Formula & Symmetry & lab value & Functional & Result \\
\hline
CuInSe2 & I-42m, #121 & CuInSe2 (I-42d): pressure slope of the gap 28 meV/GPa; CuInSe2 (I-42d): bulk modulus 72 GPa (X-ray diffraction in a diamond anvil cell) & r²SCAN+rVV10 & first-order pressure coefficient of the electronic gap 34.7 meV/GPa; theoretical change in band gap per unit volumetric strain -0.93 eV; theoretical V(∂E_g^dir/∂V) -3.16 eV; incompressibility K 26.7 GPa \\
Pd2Zn3In & P6/mmm, #191 & - & r²SCAN & number of 4d electrons per palladium atom in filled states 9.5; barycentre of the filled part of the Pd 4d band referenced to the Fermi energy -3.42 eV; number of 3d electrons per zinc atom in filled states 10; barycentre of the filled part of the Zn 3d band referenced to the Fermi energy -7.81 eV; number of 5s electrons per indium atom in filled states 1.3; barycentre of the filled part of the In 5s band referenced to the Fermi energy -6.00 eV \\
CoRuRh2 & P4/mmm & - & r²SCAN & number of 3d electrons per cobalt atom in filled states 7.6; barycentre of the filled part of the Co 3d band referenced to the Fermi energy -3.01 eV; number of 4d electrons per ruthenium atom in filled states 7.1; barycentre of the filled part of the Ru 4d band referenced to the Fermi energy -3.17 eV; number of 4d electrons per rhodium atom in filled states 8.2; barycentre of the filled part of the Rh 4d band referenced to the Fermi energy -3.18 eV \\
SrAs3 & C2/m, #12 & - & r²SCAN+rVV10 & DOS effective mass m_d* of the conduction band 0.60 m_0; effective density of states at the conduction band edge at 300 K 1.2e+19 per cm³; energy difference between the first and second conduction bands 0.37 eV; effective hole mass 0.47 m_0; hole density-of-states effective mass 1.2 m_0; valence band effective density of states N_v at 300 K 3.5e+19 per cm³ \\
La3Cu4Si4 & Immm, #71 & - & r²SCAN & plasma frequency 2.63 eV; v_F,rms 4.21 ×10⁵ m/s; ρ_0λ product 32.0 ×10⁻¹⁶ Ω m²; smallest principal plasma frequency 2.12 eV; max. plasma freq. 3.35 eV; best-axis ρλ 20.8 ×10⁻¹⁶ Ω m² \\
MgIn2Sn6 & C2/m & - & HSE & theoretical band-gap energy 0.00 eV \\
Rb2NaCrBr6 & Fm-3m, #225 & - & r²SCAN+U+rVV10 & number of 4p electrons per rubidium atom in filled states 6.0; centroid of the occupied Rb 4p PDOS (E_VBM = 0) -9.41 eV; number of 3d electrons per chromium atom in filled states 4.5; centroid of the occupied Cr 3d PDOS (E_VBM = 0) -2.28 eV; number of 4p electrons per bromine atom in filled states 5.6; centroid of the occupied Br 4p PDOS (E_VBM = 0) -1.52 eV \\
Hg3GeO4 & P1 & - & r²SCAN+rVV10 & DOS effective mass m_d* of the conduction band 0.63 m_0; effective density of states at the conduction band edge at 300 K 1.3e+19 per cm³; energy difference between the first and second conduction bands 1.94 eV; effective hole mass 1.4 m_0; hole density-of-states effective mass 2.8 m_0; valence band effective density of states N_v at 300 K 1.2e+20 per cm³ \\
SrGaAlS4 & P4/nbm, #125 & - & r²SCAN shifted to the HSE06 gap & n(E ⊥ c) at 589 nm 2.17; refractive index n in the crystallographic c direction at λ = 589 nm 2.29 \\
LaAg2GaSn & P4/nmm, #129 & - & r²SCAN & spectral reflectance R(λ) at 450 nm 46 %; spectral reflectance R(λ) at 550 nm 51 %; spectral reflectance R(λ) at 633 nm 52 %; spectral reflectance R(λ) at 650 nm 52 % \\
Y3Pd4Zn4 & Immm, #71 & - & r²SCAN & worst-axis ρ_0λ 24.5 ×10⁻¹⁶ Ω m² \\
Zn2TeF8 & C2/m, #12 & - & r²SCAN & average Zn Bader charge 1.54 e; average Te Bader charge 2.80 e; average F Bader charge -0.74 e \\
RbHg2InBr8 & P-1, #2 & - & r²SCAN+rVV10 & average Rb Bader charge 0.87 e; average Hg Bader charge 0.74 e; average In Bader charge 1.52 e; average Br Bader charge -0.48 e \\
AgWO4 & P2/c & - & HSE & highest Ag on-site moment magnitude within atom-centered spheres 0.52 Bohr magnetons; highest O on-site moment magnitude within atom-centered spheres 0.10 Bohr magnetons \\
ScSbO4 & I4_1md, #109 & - & r²SCAN & DOS effective mass m_d* of the conduction band 0.37 m_0; effective density of states at the conduction band edge at 300 K 5.7e+18 per cm³; energy difference between the first and second conduction bands 1.73 eV; effective hole mass 1.9 m_0; hole density-of-states effective mass 1.8 m_0; valence band effective density of states N_v at 300 K 6.3e+19 per cm³ \\
Sr2PdAgIn4 & Amm2, #38 & - & r²SCAN & density of states at the Fermi level 0.38 per eV per atom \\